## Hf3SSe5 (P3m1, trigonal), at 2 GPa
r²SCAN+D3(BJ) results
cell volume per atom: 23.4 Å3/atom

## Zr2MgAl (Cmmm, orthorhombic)
DFT (PBEsol) results
N(E) within ~0.2 eV of EF: 0.813 states/eV per atom
Voigt–Reuss–Hill shear modulus: 44.63 GPa
aggregate Young's modulus Y (VRH): 114.8 GPa
Drude plasma energy ħω_p averaged over directions: 3.928 eV
orientation-averaged ρλ product: 13.71 10⁻¹⁶ Ω m²
Poisson's ratio (Hill): 0.287

## InAl2As2Sb (P3m1, trigonal)
r2SCAN meta-GGA results
remark: without LO-TO splitting
maximum zone-center phonon frequency (no LO-TO splitting): 364 cm-1

## GaAl2N3 (P-3m1, trigonal), under +2.4% shear between [0001] and [1-100]
DD-r²SCANH results
calculated smallest direct gap: 5.959 eV
experimental value: GaAl2N3 (alloy, P63mc): band gap 4.87 eV (film, optical transmittance and reflectance)